Rb2Pt(CN)4 (Imma) / r2SCAN+rVV10 / average volume per atom: 20.3 Å^3/atom; vs measured: volume = 21.08 Å³/atom (diffraction)
O12 Ru4 Sr3 (I4/mmm) / DFT (r2SCAN) / average volume per atom: 12.4 Å^3/atom
MgCd7Zn8Se8S8 (P1) / DFT (r2SCAN) / average volume per atom: 23.8 Å^3/atom
ScV2O6 (Pc) / r2SCAN+U / average volume per atom: 10.7 Å^3/atom